How well do first-principles methods describe C9H7I2Mo (P-1)?

Volume: calculated: r²SCAN+rVV10 13.09 Å³/atom | expt.: 13.57 Å³/atom (291 K, diffraction)